{"compound": "orthorhombic Ca2LiPt2", "space_group": "Immm", "method": "PBEsol", "phonon contribution to the resistivity at T = 300 K along the best-conducting axis [micro-ohm cm]": 4.80, "ratio of the resistivity along the least conductive direction to that along the most conductive": 2.35, "ρph(77 K) from Ziman's resistivity formula [micro-ohm cm]": 1.39, "relative temperature coefficient of the electron-phonon resistivity, d(ln ρ)/dT, at 300 K [% per K]": 0.36, "τ_Drude(300 K) [fs]": 27.8, "plasma frequency (PBEsol) [eV]": 4.83}
{"compound": "rhombohedral rubidium iodate (RbIO3)", "space_group": "R3m", "method": "DD-r2SCANH with spin-orbit coupling", "difference between the lowest direct and fundamental band gaps (E_dir − Eg) in DD-r2SCANH [eV]": 0.00}
{"compound": "Bi2HgS4", "space_group": "Fd-3m", "method": "r2SCAN+D4", "V/N [A^3/atom]": 26.9, "measured": "Bi2HgS4 (C2/m): volume = 25.32 Å³/atom (diffraction)"}
{"compound": "TlTaOI4", "space_group": "C2/m", "method": "r2SCAN", "electronic part of the relative permittivity (εel)": 7.12}
{"compound": "triclinic AuKS4Sn", "space_group": "P-1", "method": "r2SCAN+rVV10", "magnetization M [Bohr magnetons per atom]": 0.00}
{"compound": "orthorhombic BiCeIO6", "space_group": "Pca21", "method": "r2SCAN+D4", "low-frequency dielectric constant": 27.6}
{"compound": "tetragonal LiO3Sc2", "space_group": "I41/amd", "system": "wavelength: 633, thickness: 10", "method": "PBEsol", "variation of reflectance R with polarisation at 633 nm [points]": 19, "average 400–700 nm optical absorption per particle volume for a small spherical nanoparticle in water [μm² per μm³]": 27.0, "average 700–1350 nm optical absorption per particle volume for a small spherical nanoparticle in water [μm² per μm³]": 32.3, "imaginary part of the interband dielectric function averaged over 800–2500 nm": 6.9}
{"compound": "trigonal BaGa2H2", "space_group": "P-3m1", "method": "r2SCAN+rVV10, from the Fermi surface", "average plasma frequency ωp [eV]": 1.29}